## B1 scandium(III) nitride
GGA-PBE results
B<sub>0</sub>: 199 GPa
measured: bulk modulus = 221 GPa (powder, synchrotron XRD in a diamond anvil cell to 53.9 GPa)

## W<sub>2</sub>TaC<sub>3</sub> (tungsten tantalum carbide) (space group P-6m2, #187)
SevenNet-0 (machine-learned potential) results
B<sub>0</sub>: 334 GPa

## intermetallic CuRhAl<sub>2</sub> (space group P4/mmm, #123)
MACE-MPA-0 (machine-learned potential) results
B<sub>0</sub>: 171 GPa

## HgZn2S2Te (space group P3m1)
Stillinger-Weber (force field) results
B<sub>0</sub>: 85 GPa

## B2 RhY
PET-OMAD-S (machine-learned potential) results
B<sub>0</sub>: 110 GPa

## intermetallic TiAl<sub>2</sub> (space group Fm-3m, #225)
GGA-PBE results
B<sub>0</sub>: 71 GPa

## 2H-copper indium oxide (space group P6<sub>3</sub>/mmc, #194)
GGA-PBEsol results
B<sub>0</sub>: 135 GPa

## ordered Zr<sub>0.75</sub>Hf<sub>0.25</sub>N (space group Cmmm, #65)
PET-OMat-S (machine-learned potential) results
B<sub>0</sub>: 239 GPa